| Crystal | Symmetry | System | Theory | Remark | Result | expt. |
|---|---|---|---|---|---|---|
| Ta2ZrC3 | P-3m1 | - | r2SCAN+rVV10 | - | D(E) averaged from about 0.4 eV below to about 0.4 eV above EF 0.283 states/eV per atom | - |
| CuGaSTe | Pm | - | r2SCAN+D3(BJ) | - | D(E) averaged from about 0.2 eV below to about 0.2 eV above EF 0.451 states/eV per atom | - |
| Ga2TeSe | - | nanosheet | revPBE+D3(BJ) | doubtful | electron affinity χ 3.8 eV | - |
| W3Mo2 | C2/m | (001) surface, 5.0 Å film | PET-OMat-S (machine-learned potential) | - | surface energy γ 3.2 J m⁻² | - |
| Cu3Pt (111) | Pm-3m | d_slab = 6.5 Å | WC | - | work function 5.1 eV | - |
| Cd5CaO6 | C2/m | nitrogen atom occupying an oxygen lattice site (next to 2 Ca and 4 Cd), site fraction 1/12 | PBE | - | cell length a 17.60 Å; b 3.407 Å; c 5.852 Å; mean dopant–neighbour distance over the 6 closest atoms 2.392 Å; per-atom volume change ΔV/V0 0.365 % | - |
| Hf2TiSiO8 | I-4m2 | - | LDA | - | atomic volume 11 Å³ per atom | - |
| WMoS4 | C2/m | nanosheet, 2-layer stack | PBE+D3(BJ) | - | electron affinity χ 4.1 eV | - |
| SnO | Pmn2_1 | nanosheet, 3-layer stack | PBEsol+D3 | - | electron affinity χ 3.3 eV | SnO (P4/nmm): electron affinity 3.8 eV (printed film about 4 nm thick, UPS) |
| Al3GaP3As | Pmm2 | neutral gallium vacancy, 32 atoms per supercell | PBE | doubtful: the moment doesn't fit the electron count, so bands are partly filled on this k-mesh | calculated largest energy gap near the Fermi level 1.168 eV; calculated occupied-unoccupied gap 0.000 eV | - |
| In2GaAl2AsSb4 | C2 | - | BLYP+D3(BJ) | doubtful: it includes the strain energy of another functional's geometry | ΔH_mix relative to Ga3Al2AsSb4 (Imm2) and In3Al2AsSb4 (Imm2) 3.441 meV/atom | - |
| L21 AlRu2Nb | - | - | LDA | - | atomic volume 14 Å³ per atom | volume 14.43 Å³/atom (diffraction) |
| LaSi2NbO8 | I-4m2 | - | SevenNet-l3i5 (machine-learned potential) | - | elastic constant C44 38.47 GPa | - |
| IrNi3Si4 | Pm | aluminum atom occupying a silicon lattice site (site 2 of 4), doped with 6.25% aluminum | PBEsol | - | D(E) averaged from about 0.4 eV below to about 0.4 eV above EF 0.281 states/eV per atom | - |
| Pb5Se4Te (110) | C2/m | d_slab = 8.2 Å | PBEsol | - | electron affinity χ 3.8 eV | - |
| MoWTe4 | Cm | - | HSE06 | - | calculated largest energy gap near the Fermi level 1.438 eV; calculated occupied-unoccupied gap 1.438 eV | - |